Simulation summary

dolomite-type SrMgC2O6 was studied in PBEsol, where its static dielectric constant κ equals 9.0. Within r2SCAN+SOC, rocksalt caesium fluoride (+2.25% (001) biaxial strain) is found to have an effective mass of electrons of 0.42 m_0. CaMgTl2BrCl5 (space group P1) was studied in MACE-MPA-0 (machine-learned potential), where its highest Gamma-point phonon wavenumber of the calculated cell equals 250.0 cm⁻¹ and its energy of mixing ΔE_mix (reference states: CaMgTl2Cl6 and CaMgTl2Br6, both in space group R-3) equals -0.593 meV per atom. Within HSE06, Ge3S2Se4 (space group No. 164) (remark: doubtful) is found to have a computed VBM–CBM gap of 0.27 eV. ZrNi2P2 (space group No. 139) (-0.5% (100) biaxial strain) was studied in HSE06 (remark: without LO-TO splitting), where its highest phonon wavenumber at q = 0 (without LO–TO splitting) equals 496 cm⁻¹. Within PBEsol, RbSrCaO6I (space group No. 146) (external pressure of 2.5 GPa) is found to have a lowest Γ-point phonon frequency excluding acoustic modes (imaginary reported as negative) of 91.10 cm⁻¹, an average electronic part of the relative permittivity of 3.318, a mean long-wavelength refractive index of 1.821 and an extraordinary minus ordinary refractive index of 0.024. Hf3ZrZn2N2 (space group No. 8) was studied in BEEF-vdW, where its DOS within ~0.4 eV of EF equals 0.434 states/eV per atom. When unstrained In (I4/mmm) is measured, the plasma energy is 10.9 eV (unrestricted Drude plus two-Lorentz fit). Within OFR2, indium metal (space group No. 139) (-1.5% (100) biaxial strain) is found to have a DOS within ~0.2 eV of EF of 0.404 states/eV per atom, a mean Fermi velocity ⟨vF⟩ of 16.10 10⁵ m/s, a direction-averaged ωp of 10.62 eV, a direction-averaged resistivity scaling figure of merit (ρ0λ) of 7.216 10⁻¹⁶ Ω m² and an average in-plane stress (tensile positive) of -1.120 GPa. Within LDA, Ti4O2PSe (space group No. 187) (with the lattice vectors of Ti4C2PSe) is found to have a DOS within ~0.2 eV of EF of 0.721 states/eV per atom. Within r2SCAN, CuAlSTe (space group I212121) is found to have an a of 5.676 angstrom, a cell parameter along the b axis of 5.689 angstrom, a c of 11.20 angstrom, a mass per unit volume of 4.594 g/cm³ and a mean NN distance of 2.389 angstrom. Within r2SCAN, Ba2NiAgN (space group No. 123) is found to have an a of 5.796 angstrom, a c of 3.568 angstrom, a mass per unit volume of 6.306 g/cm³ and a mean NN distance of 2.553 angstrom. Within r2SCAN+SOC, Hf2CuH2 (space group No. 139) is found to have a DOS within ~0.2 eV of EF of 0.612 states/eV per atom. In experiments on SnO2 (tetragonal, P42/mnm), the band gap is 3.6 eV. Within HSEsol, tin(IV) oxide (space group No. 12) is found to have a computed VBM–CBM gap of 3.38 eV. Hf2WPt (space group No. 225) was studied in PBEsol (remark: without LO-TO splitting), where its highest phonon wavenumber at q = 0 (without LO–TO splitting) equals 160 cm⁻¹. Ti3Te (space group No. 221) was studied in PBEsol+DMFT, where its max. long-lived d moment (PM state) equals 0.313 μB, its max. instantaneous d moment equals 1.675 μB and its quasiparticle mass enhancement factor m*/mb equals 1.349. BaLaPt4 (space group No. 216) was studied in MS-B86bl, where its formation energy from the elements equals -0.89 eV atom⁻¹. CaZrTeO6 (space group No. 149) was studied in optPBE-vdW, where its stiffness matrix element C33 equals 100.2 GPa, its stiffness matrix element C44 equals 40.21 GPa, its VRH Poisson's ratio equals 0.290, its longitudinal sound velocity vl (polycrystalline) equals 5.845 km s⁻¹, its transverse elastic wave velocity in the polycrystal equals 3.177 km s⁻¹ and its ΘD (elastic) equals 436.7 K. SnGe3S2Se2 (space group No. 160) was studied in PBEsol, where its lowest Γ-point phonon frequency excluding acoustic modes (imaginary reported as negative) equals 51.25 cm⁻¹. Within r2SCAN, ordered Sn0.25Si0.125Ge0.625 (space group No. 8) (+3% (001) biaxial strain) is found to have a first-shell Sn bond distance (max.) of 2.684 angstrom and a perpendicular strain ε⊥ along the (001) normal of -1.746 %. Ir3In (space group No. 221) (with the lattice vectors of Pt3In) was studied in r2SCAN, where its computed VBM–CBM gap equals 0.00 eV. Within HSE06, La4SnPb3O4 (space group No. 107) is found to have a lowest Γ-point phonon frequency excluding acoustic modes (imaginary reported as negative) of 31.98 cm⁻¹. Mg4HgSeTe4 (space group No. 44) was studied in PET-OMAD-S (machine-learned potential), where its ΘD (elastic) equals 157.2 K. Sr4MgAg (space group P4/mmm) was studied in r2SCAN+SOC, where its DOS within ~0.2 eV of EF equals 1.032 states/eV per atom. Within HSEsol, ordered MgTe0.2Se0.8 (space group No. 71) is found to have a computed minimum vertical band gap of 1.641 eV.